Crystal & Symmetry & System & Theory & Remark & Result & expt. \\
\hline
NaFeO3 & R-3c & - & PBEsol+SOC & not the ground state & magnetic moment 0.0 μB per atom & - \\
tetragonal NbLuYAsO$_{8}$ & I$\bar{4}$m2, no. 119 & - & LDA+U & - & volume 13 Å³ per atom & - \\
Ti3Mo3RhCu & R3 & - & PBEsol & without LO-TO splitting & highest zone-center phonon 332 cm⁻¹ & - \\
hexagonal ZrTaN$_{2}$ & P$\bar{6}$2m, no. 189 & - & PBEsol & - & density of states within about 0.4 eV of the Fermi level 0.498 states/eV per atom; shear modulus (Hill average) 179.7 GPa; Young's modulus (Hill average) 447.4 GPa; elastic constant C11 528.8 GPa; elastic constant C12 187.8 GPa; elastic constant C13 116.7 GPa & - \\
cubic PtZrSi & F$\bar{4}$3m, no. 216 & - & GLLB-SC & - & calculated smallest direct gap 2.357 eV & - \\
orthorhombic PbSn$_{2}$SiO$_{8}$ & Cmm2, no. 35 & lattice fixed to that of Sn$_{2}$GeSiO$_{8}$ & r2SCAN-L & - & calculated band gap 1.8 eV & - \\
SrNiSeO6 & P312 & at 6 GPa & SG4 & - & lowest optical phonon at the zone centre (negative if imaginary) 139.7 cm⁻¹ & - \\
rhombohedral AlLaO$_{3}$ & - & - & r2SCAN & - & calculated band gap 4.4 eV & band gap = 5.6 eV (perovskite) \\
hexagonal CdS & - & +2% strain applied along the [0001] axis & HSE06 & - & calculated band gap 2.1 eV & unstrained CdS (wurtzite, P63mc): band gap = 2.42 eV (at Γ) \\
hexagonal AlCuZr & P6$_{3}$/mmc, no. 194 & lattice fixed to that of TiCuAl & PBEsol & - & resistivity times mean free path, ρλ (along c) 3.743 10⁻¹⁶ Ω m² & - \\
alpha-Ge & - & - & PBEsol & without LO-TO splitting & highest zone-center phonon 285 cm⁻¹ & highest zone-centre phonon = 301 cm⁻¹ (Raman spectroscopy) \\
Rb2SrPb2Se4 & C2/m & - & r2SCAN & - & density 5.213 g/cm³; mean distance to the nearest neighbour 2.957 Å; lattice constant a 18.63 Å; lattice constant b 4.338 Å; lattice constant c 8.831 Å; β of the conventional cell 118.1 ° & - \\
Ti2Cr & Cmcm & at 2 GPa & r2SCAN & - & density of states within about 0.2 eV of the Fermi level 1.293 states/eV per atom & - \\
monoclinic InK$_{4}$I$_{4}$Br & Cm, no. 8 & - & PET-MAD-S 1.6+D3(BJ) (machine-learned potential) & - & formation energy -1.7 eV per atom & - \\
tetragonal AlK$_{2}$F$_{5}$ & P4/mmm, no. 123 & - & PBEsol & - & formation energy -3.3 eV per atom & - \\
orthorhombic ordered Hg$_{0.25}$Cd$_{0.75}$S$_{0.25}$Te$_{0.75}$ & Amm2, no. 38 & - & HSEsol & - & calculated band gap 0.4 eV & - \\
PdCu2 & P-3m1 & - & PBEsol & - & density of states within about 0.2 eV of the Fermi level 0.408 states/eV per atom; mean Fermi velocity 7.242 10⁵ m/s & - \\
monoclinic SnZrSi$_{2}$CGe$_{3}$ & Cm, no. 8 & - & r2SCAN & - & formation energy 0.2 eV per atom & - \\
orthorhombic TiWHf$_{2}$Si$_{4}$ & Pmm2, no. 25 & - & PBEsol & - & volume 16 Å³ per atom & - \\
rhombohedral Cd$_{5}$Mg$_{2}$Se$_{2}$Te$_{5}$ & R3m, no. 160 & - & SevenNet-0 (machine-learned potential) & - & shear modulus (Hill average) 10.49 GPa; Young's modulus (Hill average) 28.67 GPa; elastic constant C11 49.92 GPa; elastic constant C12 27.86 GPa; elastic constant C13 27.10 GPa; elastic constant C33 60.30 GPa & - \\
monoclinic ordered PbS$_{0.5}$Se$_{0.25}$Te$_{0.25}$ & C2/m, no. 12 & - & PBEsol & doubtful & hole mass (harmonic mean over directions) 0.105 m_e & - \\
orthorhombic Ni$_{5}$Mo & Cmmm, no. 65 & - & PET-OMAD-S (machine-learned potential) & - & volume 11 Å³ per atom & - \\
HfMoNiSi2 & I-4m2 & - & r2SCAN & - & density 8.632 g/cm³; mean distance to the nearest neighbour 2.458 Å; lattice constant a 3.777 Å; lattice constant c 10.50 Å; mean distance from the Mo site to its 4 nearest neighbours 2.398 Å & - \\
rhombohedral ordered GaSn$_{0.5}$Si$_{0.5}$Se & R3m, no. 160 & - & rVV10 & - & shear modulus (Hill average) 17.92 GPa; Young's modulus (Hill average) 46.00 GPa; elastic constant C11 79.83 GPa; elastic constant C12 26.88 GPa; elastic constant C13 17.48 GPa; elastic constant C33 47.90 GPa & - \\